First-principles data

PbSi₂N₄ in Pm
functional: GFN1-xTB (tight binding)
electron effective mass: 1.01 m_e

TaOS in Pmn2₁, at 1.5 GPa
functional: PET-OMat-S (machine-learned potential)
volume per atom: 15.5 Å³/atom

HgMnTe₂ in P4̄m2, -1.5% biaxial strain in the (001) plane
functional: DFT-PBE
volume per atom: 33.2 Å³/atom

SrAl₂NbO₆ in R32
functional: DFT-PBEsol
crystal density: 5.404 g/cm^3
mean distance to the closest neighbouring atom: 1.949 Å
lattice constant a: 5.234 Å
lattice constant c: 12.84 Å
mean distance between the niobium site and the 3 closest atoms: 2.014 Å

ScInGaN₃ in Imm2, +2.4% biaxial strain in the (001) plane, other dimensions held
functional: DFT-PBEsol
lowest ω_opt(Γ) (< 0 if imaginary): 118.4 cm-1

MgZn₂O₃ in P3̄m1, at 9 GPa
functional: HSEsol
theoretical band gap: 3.72 eV
observed: MgZn2O3 (alloy, P63mc): band gap = 3.99 eV (film, optical transmission)

GaAl₃Sb₂As₂ in Pm, +2% uniaxial strain along [010]
functional: PET-OMat-S (machine-learned potential)
remark: without LO-TO splitting
highest-frequency Γ mode without LO–TO splitting: 338 cm-1

K₃Cl₂I in P6̄m2, at 8 GPa
functional: DFT-PBE
electron effective mass: 0.46 m_e

Mo9CoB6 in I4/m
functional: DFT-PBE
net magnetization: 0.00 Bohr magnetons per atom

YSc2InN4 in P2/m
functional: DFT-PBE
remark: doubtful: it includes the strain energy of another functional's geometry
E_f: -1.25 eV atom⁻¹

MoTi₂Se₆ in C2/m
functional: DFT (LDA)
DOS within ~0.2 eV of EF: 0.646 states/eV per atom

anti-K2NiF4-type Ba₄As₂O, +2.4% biaxial strain in the (100) plane
functional: DFT (LDA)
harmonic mean of the directional hole effective masses: 0.278 m_e

AgCu₂Sn in Amm2
functional: SevenNet-0 (machine-learned potential)
lowest ω_opt(Γ) (< 0 if imaginary): 33.56 cm-1

Cs₂PbSnCl₆ in P4/mmm
functional: PET-MAD-S 1.6 (machine-learned potential)
remark: without LO-TO splitting
highest-frequency Γ mode without LO–TO splitting: 241 cm-1

Zn₃SiO₅ in P4/nmm, -1% biaxial strain in the (001) plane
functional: rigid-ion Morse (force field)
energy difference ΔE with respect to the unstrained lattice: 1.397 meV per atom
half-trace of the in-plane stress tensor (compression negative): -2.197 GPa

CoNiCu in P3m1, -1.6% uniaxial strain along [11-20]
functional: MACE-MPA-0 (machine-learned potential)
volume per atom: 11.2 Å³/atom